[DFT (r2SCAN)] liberite (lithium beryllium silicate): volume = 8.8 Å3/atom [experiment: volume = 8.88 Å³/atom (diffraction)]
[r2SCAN+D4] 1T-zirconium(IV) telluride (No. 164): magnetic moment = 0.00 Bohr magnetons per atom
[DFT (r2SCAN)] Rb2BiSbF8 (No. 4): magnetic moment = 0.00 Bohr magnetons per atom
[r2SCAN+U] Ba2MoO5 (No. 19): compression modulus = 70 GPa
[hybrid DFT (HSE06)] Cs3VTe4 (No. 198): computed minimum vertical gap between the valence and conduction bands = 1.78 eV, computed E_gap with SO coupling = 1.65 eV
[r2SCAN+U] CuNi3O4 (No. 65) (remark: the magnetic order is undecided): maximum local moment m_max = 1.66 Bohr magnetons, μ_0M = 0.00 T, energy gain of the FM state over the most stable alternative spin configuration = -113 meV per magnetic atom
[hybrid DFT (HSE06)] MnPt3O8 (No. 26) (remark: the magnetic order is undecided): maximum local moment m_max = 2.64 Bohr magnetons, μ_0M = 0.00 T, energy gain of the FM state over the most stable alternative spin configuration = -1 meV per magnetic atom
[r2SCAN+rVV10] cubic cadmium(II) telluride: orientationally averaged coefficient of linear thermal expansion α_L at 300 K from fully quasiharmonic r²SCAN calculations = 4.6 ppm/K, r²SCAN fraction of the positive part of CTE(300 K) compensated by modes with γ_i < 0 = 56 % [experiment: linear thermal expansion coefficient = 4.9 10⁻⁶/K (zincblende, average)]
[DFT (r2SCAN)] MgSc4Ti11N17 (No. 1), wavelength: 633, thickness: 10: lowest of the three principal plasma energies = 1.88 eV, intermediate-to-maximum principal plasma frequency ratio = 0.90, power reflection coefficient at 633 nm = 21 %, LSPR quality factor −ε′/ε″ (λ = 633 nm) = 0.00, L* colour parameter = 54, red–green coordinate a* = 0.00
[DFT (r2SCAN)] NaLiBe2As2 (No. 129): magnetic moment = 0.00 Bohr magnetons per atom
[DFT (r2SCAN)] Li2AgSb (F-43m): modulus of rigidity (G) = 24 GPa, elastic modulus (E) = 63 GPa
[DFT (r2SCAN)] LiAg6Au (No. 123): calculated density = 10.46 g/cm³, formation energy ΔE_cp relative to the most competing phases = 17 meV atom⁻¹, cohesive energy E_c = 2.89 eV atom⁻¹, D(E_F) = 0.28 per eV per atom
[DFT (PBEsol)] TiPdSn (P-4m2): ΔH_f = -0.58 eV atom⁻¹
[HSE06+D3] Cs3K3GaSb3 (No. 194): calculated density = 4.18 g/cm³, formation energy ΔE_cp relative to the most competing phases = 47 meV atom⁻¹
[DD-r2SCANH with spin-orbit coupling] orthorhombic lanthanum scandium oxide: difference between the lowest direct and fundamental band gaps (E_dir − E_g) in DD-r2SCANH = 0.00 eV
[DFT (r2SCAN)] ScHfPt6 (No. 225): magnetic moment = 0.00 Bohr magnetons per atom